{"compound": "tetragonal Li2Mg2BiAs", "space_group": "P-4m2, no. 115", "method": "HSE06", "calculated E_gap [eV]": 1.10}
{"compound": "monoclinic ordered W0.25Mo0.75SeTe", "space_group": "Cm, no. 8", "system": "sheet, 2 layers", "method": "HLE16", "calculated E_gap [eV]": 0.45}
{"compound": "hexagonal Ti3Cu2Pb3", "space_group": "P-62m, no. 189", "method": "HISS", "calculated E_gap [eV]": 0.00}
{"compound": "antiperovskite Mn4N", "space_group": "Pm-3m", "method": "HSE06", "calculated E_gap [eV]": 0.00}
{"compound": "YGe3", "space_group": "Cmcm", "system": "(110) surface, 3.9 Å film", "method": "HSE06", "calculated E_gap [eV]": 0.00}
{"compound": "LaIrGa3", "space_group": "I4mm", "system": "(100) surface, 8.6 Å film", "method": "r2SCAN", "calculated E_gap [eV]": 0.00}
{"compound": "(010)-oriented monoclinic SrSnS2 surface", "space_group": "Cm, no. 8", "system": "11.7 Å film", "method": "optB86b-vdW", "calculated E_gap [eV]": 1.53}
{"compound": "Pd3CuZn", "space_group": "Cmcm", "system": "(001) surface, 4.0 Å film", "method": "HISS", "calculated E_gap [eV]": 0.00}
{"compound": "monoclinic Sb2SSe2", "space_group": "C2/m, no. 12", "method": "PBE0", "calculated E_gap [eV]": 0.85, "expt.": "Sb2SSe2 (alloy, Pnma): band gap 1.25 eV (nanostructure, optical absorption)"}
{"compound": "half-Heusler TaIrGe", "method": "HSE12s", "calculated E_gap [eV]": 1.62, "expt.": "band gap 1.64 eV (cubic half-Heusler (LiAlSi-type), ceramic, 300 K, UV-vis diffuse reflectance)"}
{"compound": "tetragonal Nb3Si2", "space_group": "P4/mbm, no. 127", "method": "HSE06", "calculated E_gap [eV]": 0.00}
{"compound": "ZrW4Mo5", "space_group": "P4/mmm", "system": "(110) surface, 8.9 Å film", "method": "HSE06", "calculated E_gap [eV]": 0.00}